Simulation summary

beta-diplatinum silicide, +3.6% uniaxial deformation along [0001] | r²SCAN | avg. transverse strain ε$_T$: -1.231 %
monoclinic Ni$_2$Cu$_3$Al$_3$ (C2/m), ε$_{biax}$ = +3% in the (010) plane | WC | theoretical band gap: 0.00 eV
ordered MoNbSe$_{1.5}$Te$_{2.5}$, 2D sheet | PBE+D3(BJ) (remark: doubtful) | workfunction: 4.72 eV
trigonal TaSiC$_2$ (P3m1) | PET-OMat-S (machine-learned potential) | formation energy: 0.38 eV/atom
AlNbAs$_2$I$_2$, 2D sheet | HSE06@PBE | theoretical band gap: 1.16 eV
Ge3Si3N8 (Pm), -1% uniaxial strain along [001] | PET-OMAD-S+D3(BJ) (machine-learned potential) | volume: 11.2 A^3/atom
Pt6GeSi2 (P-62m) | SCAN | theoretical band gap: 0.00 eV
Rb2PbCdBr6 (P4/mmm) | AM05 | theoretical direct band gap: 2.040 eV
rhombohedral CsLaCl$_4$ (R$\bar{3}$m), 4.5 GPa | WC | volume: 28.7 A^3/atom
ReMoS2Se2 (Pm) | optB88-vdW | electronic DOS in a window of about ±0.2 eV centered on the Fermi energy: 0.456 states/eV per atom
BiSbSeTe$_2$, 2D sheet | HSE06 | VBM depth below vacuum: 5.54 eV
trigonal Na$_2$ThN$_2$ (P$\bar{3}$), 6 GPa | PBEsol | volume: 14.6 A^3/atom
gallium monosulfide (GaS), 2D sheet, cell parameters taken from GaSe | PBEsol | VBM depth below vacuum: 6.08 eV
cubic boron monoarsenide (F$\bar{4}$3m) | GFN1-xTB (tight binding) | volume: 13.1 A^3/atom [expt.: volume 13.63 Å³/atom (diffraction)]
tetragonal TiSiC$_2$ (P$\bar{4}$m2) | LAK (remark: doubtful: it includes the strain energy of another functional's geometry) | formation energy: -0.13 eV/atom
tetragonal titanium(IV) oxide (TiO$_2$) (P4$_2$/mnm), cell parameters taken from SnO$_2$ | MACE-MPA-0 (machine-learned potential) (remark: without LO-TO splitting) | top zone-centre optical mode: 615 cm^-1 [expt.: unstrained TiO2 (rutile, P42/mnm): highest zone-centre phonon 826 cm⁻¹ (single crystal, B2g mode)]